Calculated properties

## CoTa4As in P4/nbm
r2SCAN+rVV10 results
volume: 15.8 Å³/atom

## SrAs2S4 in P1
r2SCAN+rVV10 results
volume: 25.5 Å³/atom

## VMgLiO4 in Cmcm
DFT-LDA results
volume: 10.3 Å³/atom
expt.: volume 10.80 Å³/atom (293 K, diffraction)

## ordered AgAlSe0.5S1.5 in C2
B3LYP results
volume: 23.2 Å³/atom